- SnSi2O6 (C2), at 16 GPa: GLLB-SC (remark: doubtful) m_h* (harmonic average over directions) 1.658 m_e
- LuIn2GaO6 (P-6m2): r²SCAN VRH shear modulus G 59.67 GPa, Young's modulus E in the Hill approximation 160.4 GPa, C11 256.8 GPa, C12 170.3 GPa, C13 110.2 GPa
- triclinic SiGe3N4O2 (P1, no. 1), under uniaxial strain of +1.6% in the [010] direction: MACE-MPA-0+D3(BJ) (machine-learned potential) V/N 13.5 Å^3/atom
- hexagonal ReSSe (P-6m2, no. 187): r2SCAN+rVV10 D(E) averaged from about 0.2 eV below to about 0.2 eV above E_F 0.824 states/eV per atom
- Cs3CoBr5 (I4/mcm), -2% biaxial strain in the (001) plane: PBE relative change in the (001) interplanar spacing 1.943 %
- orthorhombic NiTiSi, P = 3 GPa: SCAN D(E) averaged from about 0.4 eV below to about 0.4 eV above E_F 0.472 states/eV per atom
- Y6ScGaN8 (C2/m), -3% uniaxial strain along [010]: PET-OMat-S+D3(BJ) (machine-learned potential) V/N 13.2 Å^3/atom
- Nb2CGe MAX phase (P63/mmc): LDA D(E) averaged from about 0.2 eV below to about 0.2 eV above E_F 0.366 states/eV per atom
- Pt2SnS2Te3Se, 2D form, uniaxial Δa/a_0 = -1.2%, with a the shortest lattice vector: r²SCAN (remark: doubtful) ionisation energy 5.53 eV
- tetragonal Al2MgO4 (I4/mmm, no. 139): SevenNet-l3i5 (machine-learned potential) E_f -1.91 eV per atom; vs expt.: Al2MgO4 (spinel, Fd-3m): formation enthalpy = -3.4041 eV/atom (298.15 K, about 15% inversion)
- rhombohedral Al2AgCu2 (R-3m, no. 166): PBEsol D(E) averaged from about 0.2 eV below to about 0.2 eV above E_F 0.280 states/eV per atom, ħω_p (directional average) 6.809 eV, ħω_p,ab 6.506 eV, ħω_p,c 7.378 eV, direction-averaged resistivity scaling figure of merit (ρ_0λ) 10.72 10⁻¹⁶ Ω m², basal-plane resistivity scaling figure of merit (ρ_0λ) 10.77 10⁻¹⁶ Ω m²
- hexagonal Cr3SnNa2O8 (P6_3mc, no. 186): r²SCAN theoretical gap between occupied and unoccupied bands at the sampled k-points (may overestimate the band gap, reported as 0 below 0.1 eV) 0.24 eV
- L12 Fe3Ge: PBE+rVV10L D(E) averaged from about 0.2 eV below to about 0.2 eV above E_F 0.709 states/eV per atom, average electron speed at the Fermi level 2.500 10⁵ m/s, spin polarization near E_F -62.77 %, maximum site-projected spin moment 2.133 Bohr magnetons; vs expt.: ordered moment = 2.2 μB (for Fe, by magnetisation measurements)
- monoclinic ordered MoS0.25Se1.75 (Pm, no. 6), (001) in-plane biaxial strain of +1.5%: PET-MAD-S 1.6+D3(BJ) (machine-learned potential) V/N 20.9 Å^3/atom
- MgGeN2 (R3m), +1.5% biaxial strain in the (0001) plane: r²SCAN E(ε) − E(0) 5.373 meV/atom, mean in-plane stress σ_∥ (positive = tensile) 4.952 GPa
- rhombohedral Bi3Sn3Th2 (R-3m, no. 166), under uniaxial strain of +1.5% in the [0001] direction: r²SCAN a 6.836 angstrom, c-axis length 17.06 angstrom, mass density 10.44 g cm⁻³, mean NN distance 3.418 angstrom, shortest Bi–X distance (X in the first shell) 3.418 angstrom, longest Bi bond length in the first coordination shell 3.460 angstrom
- cubic Ru3Ge (Pm-3m, no. 221): PET-OMat-S (machine-learned potential) bulk modulus B 232 GPa
- 4H-ZnS (P6_3mc, no. 186): PBE theoretical E_g (direct) 2.044 eV; vs expt.: band gap = 3.85 eV (4H)
- rhombohedral Mo6SbS8 (R-3, no. 148): r²SCAN D(E) averaged from about 0.4 eV below to about 0.4 eV above E_F 0.357 states/eV per atom
- trigonal TaSiC2 (P3m1, no. 156), ordering with P3m1 symmetry, 12% of pairs unlike: PBE mass density 7.808 g cm⁻³, mean NN distance 1.973 angstrom, a 3.231 angstrom, c-axis length 21.93 angstrom
- anatase TiO2, +3% (001) biaxial strain, out-of-plane dimension fixed: PBEsol mean NN distance 1.983 angstrom, shortest O–X distance (X in the first shell) 1.983 angstrom, longest O bond length in the first coordination shell 1.986 angstrom
- HfN (F-43m), +1% biaxial strain in the (110) plane: PW91 theoretical energy band gap 0.00 eV; vs expt.: unstrained HfN (Fm-3m): band gap = 0 eV (a metal, no gap)
- orthorhombic CoNiB (Fmmm, no. 69): LDA (remark: doubtful: it includes the strain energy of another functional's geometry) E_f -0.36 eV per atom
- tetragonal Sn4CoMn (I422, no. 97), +2.25% (110) biaxial strain, out-of-plane dimension fixed: PBE (remark: doubtful) D(E) averaged from about 0.4 eV below to about 0.4 eV above E_F 0.591 states/eV per atom, maximum site-projected spin moment 2.828 Bohr magnetons, E(ε) − E(0) 11.01 meV/atom, mean in-plane stress σ_∥ (positive = tensile) 3.859 GPa
- η-AuSn4 (Ccce): PBEsol+D3(BJ) theoretical energy band gap 0.00 eV
- trigonal ordered Si0.0625Ge0.9375 (P3m1, no. 156), (0001) in-plane biaxial strain of +2%: GFN1-xTB (tight binding) E(ε) − E(0) 8.106 meV/atom, mean in-plane stress σ_∥ (positive = tensile) 2.574 GPa
- nitratine (NaNO3) (R-3c), +1.5% biaxial strain in the (0001) plane: PBE+D3(BJ) E(ε) − E(0) 1.058 meV/atom, mean in-plane stress σ_∥ (positive = tensile) 0.893 GPa
- monoclinic ordered W0.25Mo0.75O3 (Pm, no. 6): LDA m_e* 0.93 m_e
- W2ReS3Se3, sheet: PBE mean NN distance 2.445 angstrom, height difference Δz between the highest and lowest atoms 3.476 angstrom, a 3.302 angstrom, b-axis lattice constant 16.75 angstrom, mean distance d_avg of the 6 nearest atoms from the Re site 2.467 angstrom
- tetragonal Cd3SeTe2 (I-4m2, no. 119), (001) in-plane biaxial strain of -1.6%: PBEsol a 4.435 angstrom, c-axis length 19.41 angstrom, mass density 5.841 g cm⁻³, mean NN distance 2.725 angstrom, shortest Se–X distance (X in the first shell) 2.660 angstrom, longest Se bond length in the first coordination shell 2.660 angstrom
- trigonal Ga3AsSb2 (P3m1, no. 156): PBE E_f -0.19 eV per atom
- cubic Cr4InAuS8 (F-43m, no. 216): PBEsol D(E) averaged from about 0.4 eV below to about 0.4 eV above E_F 0.118 states/eV per atom, spin polarization near E_F 31.70 %, maximum site-projected spin moment 2.609 Bohr magnetons